DFT results

At the RPBE level, the (100) surface plane of orthorhombic FeCoTe₂ (Imm2, No. 44) (film thickness 3.9 Å) (remark: doubtful) shows a magnetic moment of 0.39 Bohr magnetons per atom. According to GGA-PBE, the (100) surface plane of orthorhombic AgCoGaO₃ (Pmn2₁, No. 31) (film thickness 8.0 Å) has a magnetic moment of 0.50 Bohr magnetons per atom. According to GGA-PBEsol, a (001) film of Pd (about 14 Å thick, with Cu for the outermost Pd) has a magnetic moment of 0.00 Bohr magnetons per atom. At the GGA-PBEsol level, the (11-20) surface plane of trigonal NaCrS₂ (P-3m1, No. 164) (film thickness 5.3 Å) shows a magnetic moment of 0.50 Bohr magnetons per atom. According to GGA-PBE, orthorhombic V₂NbWO₈ (Imm2, No. 44) has a magnetic moment of 0.37 Bohr magnetons per atom. At the GGA-PBE level, a slab cut parallel to the (110) plane of FePt (thickness ≈ 8 Å, Mo substituted for the outermost Fe) (remark: doubtful) shows a magnetic moment of 0.44 Bohr magnetons per atom. At the rev-vdW-DF2 level, the (10-10) surface plane of hexagonal MnBi (P6₃/mmc, No. 194) (film thickness 14.9 Å) shows a magnetic moment of 1.76 Bohr magnetons per atom. According to GGA-PBE, a slab cut parallel to the (100) plane of Pd₂Ni₃ (≈7-Å-thick layer, film plane {211} in the underlying cubic frame) has a magnetic moment of 0.58 Bohr magnetons per atom. According to rSCAN, Heusler TiAlCo₂ (remark: doubtful) has a magnetic moment of 0.25 Bohr magnetons per atom. In the lab, TiAlCo2 (Fm-3m) shows a saturation moment per atom of 0.185 μB. At the PBE+U level, Li4MnFe3As4O16 (Pm) (remark: not the ground state) shows a magnetic moment of 0.61 Bohr magnetons per atom. According to DFT-LDA, rhombohedral ordered CrCl₁.₅Br₁.₅ (R3, No. 146) has a magnetic moment of 0.75 Bohr magnetons per atom. At the GGA-PBEsol level, hexagonal PrZn₃Si₂ (P6/mmm, No. 191) shows a magnetic moment of 0.38 Bohr magnetons per atom. At the LDA (VWN) level, the (111) surface of L12 FePd3 (Pm-3m) (6.7 Å film) shows a magnetic moment of 1.03 Bohr magnetons per atom. At the GGA-PBEsol level, the (11-20) surface plane of hexagonal NiFe (P-6m2, No. 187) (film thickness 4.9 Å) shows a magnetic moment of 1.77 Bohr magnetons per atom. According to r²SCAN, cubic Fe₄AlGeO₈ (F-43m, No. 216) has a magnetic moment of 1.21 Bohr magnetons per atom. According to PBE+D2, a sheet of VSeTe (P-3m1) (3 layers) has a magnetic moment of 0.29 Bohr magnetons per atom.